DFT results

With r2SCAN, we obtain for Mg2Rh3In (Cmmm) (-1.5% uniaxial strain along [100]) (remark: without LO-TO splitting) a top optical phonon of 314 cm-1.

With r2SCANh, we obtain for Al<sub>2</sub>AsSb (P-4m2) (-2.4% biaxial strain in the (001) plane) a theoretical band gap of 1.47 eV.

With LDA, we obtain for Sn<sub>3</sub>TiS<sub>2</sub>Se<sub>3</sub> (P3m1) a density of states within about 0.2 eV of the Fermi level of 0.435 states/eV per atom.

Calculations on WPd2In (P4/mmm) with PBEsol yield a density of 13.34 g/cm³, a mean distance to the nearest neighbour of 2.772 Å, a lattice constant a of 2.848 Å, a lattice constant c of 7.852 Å and a mean distance from the Pd site to its 12 nearest neighbours of 2.825 Å.

Calculations on Hg4Se3Te (R3m) (+1.2% biaxial strain in the (11-20) plane) with HSE06 yield a theoretical band gap of 0.00 eV.

Calculations on KAlTe<sub>2</sub> (I4/mcm) with LDA yield a theoretical smallest direct gap of 1.653 eV.

With PBEsol, we obtain for Cu<sub>2</sub>InBSe<sub>4</sub> (I-4) (remark: without LO-TO splitting) a top optical phonon of 528 cm-1.

Calculations on YScRuAg (P4mm) with LDA yield an energy of formation of -0.45 eV/atom.

Calculations on ZrMoGe<sub>2</sub>Sb<sub>2</sub> (P4mm) with PET-MAD-S 1.6 (machine-learned potential) yield a volume of 19.6 Å³/atom.

Calculations on K<sub>2</sub>CdGeS<sub>4</sub> (C2) with PET-OMAD-S+D3(BJ) (machine-learned potential) yield a bulk modulus of 28 GPa.

With PBEsol, we obtain for 2H-CuAlO2 (P63/mmc) (-2% biaxial strain in the (11-20) plane) an energy relative to the unstrained cell of 13.41 meV/atom and a mean in-plane stress, positive in tension of -10.43 GPa.

With HSE06, we obtain for ZrOSe (P4/nmm) (on the lattice of ZrOS) a theoretical band gap of 1.01 eV.

With r2SCAN, we obtain for In<sub>2</sub>NP (P3m1) a lowest optical phonon at the zone centre (negative if imaginary) of 42.56 cm⁻¹.

Calculations on Tl<sub>2</sub>Ga<sub>2</sub>STe<sub>3</sub> (P3m1) with LDA yield a bulk modulus of 29 GPa.

With PBEsol, we obtain for Y<sub>2</sub>LuAlO<sub>6</sub> (R-3) an elastic constant C33 of 219.3 GPa, an elastic constant C44 of 54.17 GPa, a Poisson's ratio (Hill average) of 0.279, a longitudinal speed of sound in a polycrystal of 6.085 km/s, a transverse speed of sound in a polycrystal of 3.369 km/s and an elastic Debye temperature of 488.1 K.

With HSE06, we obtain for Ag<sub>2</sub>ZnSiO<sub>4</sub> (Pc) (+1% uniaxial strain along [001]) a lattice constant a of 5.472 Å, a lattice constant b of 5.516 Å, a lattice constant c of 8.901 Å, a density of 5.861 g/cm³, a mean distance to the nearest neighbour of 1.857 Å and a shortest distance from O to its first shell of neighbours of 1.633 Å. In experiments on Ag2ZnSiO4 (Pc), a = 5.42 Å (powder X-ray diffraction, on the paper's own axes).